Simulation summary

1. In$_{3}$BAsSb$_{3}$ in Pm, #6: PBEsol lowest ω$_{opt}$(Γ) (< 0 if imaginary) 16.10 cm⁻¹
2. Zr$_{2}$TiSiO$_{8}$ in Imm2, #44: HSE06 D$_{calc}$ 4.930 g/cc, nearest-neighbor distance averaged over all atoms 1.875 Å, cell length a 6.487 Å, unit cell dimension b 6.581 Å, cell parameter along the c axis 6.097 Å, ⟨d⟩ from the Si site to its 6 NNs 1.835 Å
3. calcium zirconium trioxide (CaZrO$_{3}$) in R$\bar{3}$, #148: PBE0+SOC calculated smallest valence-to-conduction band gap at the same k-point 7.331 eV
4. Sn4PbSe5 in I4/m, at 8 GPa: PBEsol relative volume change -10.73 %
5. Ga$_{2}$Al$_{3}$P$_{3}$As$_{2}$ in Imm2, #44: LDA (remark: doubtful: it includes the strain energy of another functional's geometry) ΔH$_{f}$ -0.47 eV/atom
6. TaPt in Pmma, #51: LDA (remark: doubtful: the average over energy may be far from the value at the Fermi level itself, and can even change the other way) electronic DOS in a window of about ±0.2 eV centered on the Fermi energy 0.812 states/eV per atom
7. NbWSi2C4 in P3m1: r2SCAN D$_{calc}$ 6.673 g/cc, nearest-neighbor distance averaged over all atoms 1.938 Å, cell length a 3.146 Å, cell parameter along the c axis 11.06 Å, ⟨d⟩ from the Nb site to its 4 NNs 2.069 Å
8. Hf2CN4 in P-3m1: BEEF-vdW volume 12.5 Å3/atom
9. Lu$_{2}$CN$_{2}$O$_{2}$ in P6$_{3}$/mmc, #194: HLE16 reciprocal of the direction-averaged inverse hole effective mass 3.632 m_e
10. cobalt monoboride (CoB) in Pnma, #62: HISS volume 7.3 Å3/atom; vs experimental value: volume = 7.86 Å³/atom (diffraction)
11. open-framework Si (Si24) in Cmcm, -0.5% biaxial strain in the (010) plane: GFN1-xTB (tight binding) (remark: without LO-TO splitting) highest Γ-point phonon frequency 484 cm⁻¹; vs experimental value: unstrained Si (diamond, Fd-3m): highest zone-centre phonon = 520.2 cm⁻¹ (single crystal, 298 K, Raman scattering)
12. 1T-HfSe2 in P-3m1, at 1.5 GPa: SCAN+rVV10 calculated E$_{g}$ 0.55 eV; vs experimental value: HfSe2 (CdI2 type, P-3m1) at ambient pressure: band gap = 1.13 eV (indirect, optical absorption)
13. ordered Mg$_{0.75}$Hg$_{0.25}$Te in P$\bar{4}$3m, #215, +3% uniaxial strain along [001]: HSE06 calculated smallest valence-to-conduction band gap at the same k-point 1.891 eV, strain energy 2.374 meV per atom, σ (uniaxial, tension positive) 0.775 GPa
14. KBiSe2 in R3m: DD-RSH-CAM calculated E$_{g}$ 1.70 eV; vs experimental value: KBiSe2 (R-3m): band gap = 1.09 eV (powder, diffuse reflectance)
15. InSc$_{3}$Ag$_{2}$ in P4/mmm, #123: TPSS volume 20.6 Å3/atom
16. BaFeCoP2 in I-4m2: HSE12s electronic DOS in a window of about ±0.2 eV centered on the Fermi energy 0.241 states/eV per atom
17. Cd$_{2}$Cu$_{5}$O$_{7}$ in R3m, #160: MACE-MPA-0 (machine-learned potential) lowest ω$_{opt}$(Γ) (< 0 if imaginary) 13.72 cm⁻¹
18. Au$_{2}$CrO$_{2}$ in P$\bar{3}$m1, #164: PBEsol (remark: without LO-TO splitting) highest Γ-point phonon frequency 551 cm⁻¹
19. Al$_{3}$RhGa$_{2}$ in Immm, #71: PBEsol electronic DOS in a window of about ±0.2 eV centered on the Fermi energy 0.246 states/eV per atom, shear modulus (VRH average) 41.95 GPa, E$_{VRH}$ 111.1 GPa, ν$_{H}$ 0.324, polycrystalline longitudinal elastic wave velocity v$_{l}$ 5.341 km/s, speed of sound (shear waves, polycrystal) 2.724 km/s
20. M-YTaO4 in C2/c, +1% uniaxial strain along [100]: PBE0 calculated smallest valence-to-conduction band gap at the same k-point 6.707 eV, strain energy 0.794 meV per atom, σ (uniaxial, tension positive) 2.043 GPa; vs experimental value: unstrained YTaO4 (C2/c): optical gap = 5.0 eV (single crystal, absorption edge from Tauc plots of polarized transmittance)
21. B2 LuZn in Pm-3m: PET-OMAD-S (machine-learned potential) (remark: without LO-TO splitting) highest Γ-point phonon frequency 144 cm⁻¹
22. CuAu-ordered Ga$_{0.5}$Al$_{0.5}$N, at 6 GPa: HSE06 calculated smallest valence-to-conduction band gap at the same k-point 4.410 eV
23. InAl$_{5}$N$_{4}$As$_{2}$ in R3, #146: vdW-DF3-opt2 reciprocal of the direction-averaged inverse hole effective mass 0.616 m_e
24. Ba$_{2}$IrCu in R3m, #160: PBEsol lowest ω$_{opt}$(Γ) (< 0 if imaginary) 58.31 cm⁻¹
25. BaSrZnAg in F$\bar{4}$3m, #216: r2SCAN λ 0.620, conduction-electron mean free path at 300 K 3.994 nm
26. SrMnGe in P4/nmm, #129, +1% uniaxial strain along [001]: AM05 net magnetization 0.74 μB per atom
27. Cs$_{2}$Cd$_{2}$SPo$_{2}$ in C2/m, #12, +3% uniaxial strain along [001], other dimensions held: HSE06 calculated smallest valence-to-conduction band gap at the same k-point 1.676 eV, strain energy 2.009 meV per atom, σ (uniaxial, tension positive) 0.543 GPa
28. Cs$_{2}$SnCl$_{2}$Br$_{2}$ in I4/mmm, #139: r2SCAN volume 40.1 Å3/atom
29. Ac$_{2}$YTl$_{3}$Te$_{6}$ in C2/m, #12, +2% biaxial strain in the (010) plane: MACE-MPA-0 (machine-learned potential) strain energy 5.145 meV per atom, average in-plane normal stress (+ tensile, − compressive) 1.028 GPa
30. BaIn$_{2}$AgZn in I4mm, #107: r²SCAN+D3(BJ)+SOC calculated E$_{g}$ 0.00 eV
31. Ti$_{2}$ZnPb in P4/mmm, #123: PET-MAD-S 1.6 (machine-learned potential) shear modulus (VRH average) 45.63 GPa, E$_{VRH}$ 118.6 GPa, c$_{11}$ 131.1 GPa, c$_{12}$ 67.44 GPa, c$_{13}$ 87.34 GPa, c$_{33}$ 154.7 GPa
32. Sc$_{2}$Se$_{2}$Te in Immm, #71: HSE12 calculated smallest valence-to-conduction band gap at the same k-point 2.409 eV